Computed values

HfMgN2 (R-3m) by r2SCAN -> volume 11.2 Å³ per atom
FeMnCu3S4 (I-42m) by r2SCAN -> volume 17.4 Å³ per atom
H30Si14C6O25 (P1) by r2SCAN+rVV10 -> volume 15.0 Å³ per atom
LuBiO3 (Cmc21) by r2SCANh -> volume 14.7 Å³ per atom
Au6SBr2 (Pmm2) by r2SCAN+rVV10 -> volume 23.4 Å³ per atom
LiScPdIn (F-43m) by PBE -> volume 17.8 Å³ per atom
Ta2Co3OsBe2 (Pn-3m) by r2SCAN -> volume 12.5 Å³ per atom
PtCs2As2 (Cmcm) by PBE -> volume 34.3 Å³ per atom
BeLiN (Pnma) by HSE06 -> volume 8.6 Å³ per atom; vs expt.: BeLiN (P21/c): volume 8.58 Å³/atom (diffraction)
ZrGeTe (P4/nmm) by optB86b-vdW -> volume 21.6 Å³ per atom; vs expt.: volume 21.42 Å³/atom (diffraction)
CuPS3 (C2221) by r2SCANh -> volume 19.9 Å³ per atom
InTaRu2 (Fm-3m) by r2SCAN -> volume 15.8 Å³ per atom